Calculated properties

Calculations on gold (Au) (+1.5% equibiaxial strain in (111)) with DFT-r2SCAN (remark: doubtful: the k-mesh, or the interpolation on it, may be too coarse) yield an ε⊥ (normal to the (111) plane) of -2.237 %.
With PET-OMat-S (machine-learned potential), we obtain for PtMnTiHf [P4mm, no. 99] a softest optical mode frequency at q = 0 (negative if unstable) of 103.2 cm-1.
With revTPSS, we obtain for Bi2OTe2 [Cmc21] (remark: doubtful) a reciprocal of the direction-averaged inverse hole effective mass of 0.509 mₑ.
With HSE06+D3, we obtain for rhombohedral ZnIn2S4 [R3m] (+1% biaxial strain in the (0001) plane) a cell volume per atom of 23.1 Å³/atom. Experimentally, unstrained ZnIn2S4 (R3m) has a volume of 22.65 Å³/atom (diffraction).
Calculations on GdVO4 [P2/c] (on the lattice of GdTaO4) with DFT-PBEsol (remark: without LO-TO splitting) yield an ω_max(Γ) of 804 cm-1. In the lab, unstrained GdVO4 (I41/a) shows a highest zone-centre phonon of 830 cm⁻¹ (Raman).
Calculations on Ba2BiSb2 [Immm] with MACE-MPA-0 (machine-learned potential) yield a cell volume per atom of 37.4 Å³/atom. Measurements on it find a volume of 36.55 Å³/atom (293 K, diffraction).
Calculations on In₂Si [I4/mcm, no. 140] with DFT-PBEsol yield a formation energy from the elements of 0.20 eV atom⁻¹.
Calculations on GaAu₂MgCa [I-4m2, no. 119] with DFT-PBEsol yield an in-plane ρλ product of 10.63 10⁻¹⁶ Ω m², a ρλ figure of merit for c-axis transport of 12.87 10⁻¹⁶ Ω m² and a ν_VRH of 0.418.